Simulation summary

LDA gives Pd1 Pt1 Si2 (Pmn21, #31) (uniaxial strain ε = -2% along [100]) a mean atomic volume of 14.5 Å3/atom.
PBEsol predicts that ditantalum pentoxide (Ta2O5) (Pmmn, #59) (+1.5% isotropic strain within the (100) plane) has a lattice constant a of 3.800 Å, a length of lattice vector b of 13.21 Å, a c-axis length of 3.926 Å, a density ρ of 7.447 g cm⁻³, a mean distance to the closest neighbouring atom of 1.907 Å and a shortest center-to-vertex distance in the Ta coordination polyhedron of 1.868 Å. Measurements on unstrained Ta2O5 (rhombic) find a density of 8.2 g/cm³.
PET-OMAD-S (machine-learned potential) predicts that ordered Al0.5Ga0.5P (P-4m2, #115) (uniaxial strain ε = -2.25% along [110]) has a minimum optical phonon frequency ω_min at the Γ point (imaginary modes negative) of 108.1 cm-1.
WC predicts that thenardite (Na2SO4) (Fddd) (+4.5% biaxial strain in the (001) plane) has a mean atomic volume of 13.7 Å3/atom. In the lab, unstrained Na2SO4 (Fddd) shows a volume of 12.67 Å³/atom (diffraction).
PBEsol gives VHf2NbC4 (Pmmm) (-1% biaxial strain in the (001) plane) a mean atomic volume of 11.0 Å3/atom.
PBEsol predicts that HfTiN (Cmmm) has a maximum first-shell bond length around hafnium of 2.207 Å.
PBEsol gives ordered Hf0.25Zr0.75O2 (Amm2, #38) (-1% isotropic strain within the (010) plane) (remark: doubtful) a directionally averaged hole effective mass (harmonic mean) of 1.664 m₀.
LAK predicts that TiGe2TaO6 (P4/mmm) (remark: doubtful: it includes the strain energy of another functional's geometry) has an E_f of -2.11 eV/atom.
PW91 gives rutile titanium(IV) oxide (remark: without LO-TO splitting) a highest phonon wavenumber at q = 0 (without LO–TO splitting) of 774 cm-1. When it is measured, the highest zone-centre phonon is 24.78 THz (rutile, B2g mode, Raman scattering).
MEAM (force field) gives hexagonal close-packed elemental rhodium a mean atomic volume of 13.7 Å3/atom. Experiment gives Rh (Fm-3m) a volume of 13.75 Å³/atom (diffraction).
PET-OMAD-S (machine-learned potential) predicts that Bi1 Li2 Pb1 Sb1 (P4mm, #99) has an elastic modulus C11 of 26.83 GPa, an elastic modulus C12 of 34.40 GPa, an elastic modulus C13 of 28.58 GPa, an elastic modulus C33 of 43.50 GPa and an elastic modulus C44 of -3.61 GPa.
CHGNet 0.3.0+D3(BJ) (machine-learned potential) gives ordered W0.75Mo0.25S2 (P-6m2, #187) (uniaxial strain ε = +1% along [1-100]) a mean atomic volume of 17.8 Å3/atom.
WC gives Co1 Cu1 La2 Sb4 (P-4m2, #115) (-0.75% isotropic strain within the (001) plane) (remark: doubtful) a magnetic moment per atom of 0.14 μB per atom.
PBE predicts that strontium titanium trioxide (SrTiO3) (Amm2, #38) (with the lattice vectors of BaTiO3) has a minimum optical phonon frequency ω_min at the Γ point (imaginary modes negative) of -50.44 cm-1, a relative permittivity εr (electronic contribution, averaged over directions) of 5.198 and a polarization-averaged long-wavelength refractive index of 2.280. Measurements on unstrained SrTiO3 (Pm-3m) find a refractive index of 2.409 (single crystal, at 589 nm). Measurements on unstrained SrTiO3 (perovskite, Pm-3m) find an electronic permittivity of 5.2.
HSE06 gives LaBiFe2O6 (R3) (-1.6% biaxial strain in the (0001) plane) a magnetic moment per atom of 1.00 μB per atom.
BLYP+D3 gives ordered In0.5Ga0.5N (P3m1, #156) a calculated energy band gap of 0.18 eV. Experimentally, In0.5Ga0.5N (alloy, wurtzite, P63mc) has a band gap of 1.75 eV (film, 295 K, optical absorption).
rev-vdW-DF2 gives alpha2-Ti3Ga (uniaxial strain ε = +0.75% along [11-20]) a mean atomic volume of 16.1 Å3/atom. In experiments on unstrained Ti3Ga (P63/mmc), the volume is 16.54 Å³/atom (diffraction).
PBE predicts that aluminium nitride (AlN) (Fm-3m, #225) has a total (electronic + ionic) dielectric constant of 19.6. Experimentally, AlN (P63mc) has a static permittivity of 8.7 (at 10 GHz).
r2SCAN predicts that MnFeNi6 (Fm-3m) (remark: doubtful: it includes the strain energy of another functional's geometry) has an E_f of -0.18 eV/atom.
PET-OMat-S (machine-learned potential) gives CuAu-I-type GaAs0.5Sb0.5 (remark: without LO-TO splitting) a highest phonon wavenumber at q = 0 (without LO–TO splitting) of 231 cm-1.
PET-MAD-S 1.6 (machine-learned potential) gives ordered Sn0.125Si0.875C (P3m1, #156) a GH of 155.7 GPa, an E_VRH of 369.7 GPa, an elastic modulus C11 of 422.9 GPa, an elastic modulus C12 of 102.5 GPa, an elastic modulus C13 of 59.64 GPa and an elastic modulus C33 of 484.8 GPa.
PBEsol predicts that Ca6 Ge1 Sr1 (P4/mmm, #123) (with the lattice vectors of SrCa6Pb) has a mean distance to the closest neighbouring atom of 3.536 Å and a mean distance between the germanium site and the 12 closest atoms of 3.558 Å.
WC gives Cd2 Li1 Pd2 Y3 (R-3m, #166) a D(E) averaged from about 0.2 eV below to about 0.2 eV above EF of 0.871 states/eV per atom.
PBEsol predicts that InCo3BiS2 (R-3m) (-3% biaxial strain in the (0001) plane) has a lattice constant a of 5.188 Å, a c-axis length of 13.48 Å, a density ρ of 8.957 g cm⁻³, a mean distance to the closest neighbouring atom of 2.291 Å, a shortest center-to-vertex distance in the In coordination polyhedron of 2.700 Å and a maximum first-shell bond length around indium of 2.700 Å.